According to PET-OMat-S+D3(BJ) (machine-learned potential), chalcopyrite AgAlS2 has a mean atomic volume of 20.8 Å³ per atom. As measured, it has a volume of 20.80 Å³/atom (diffraction).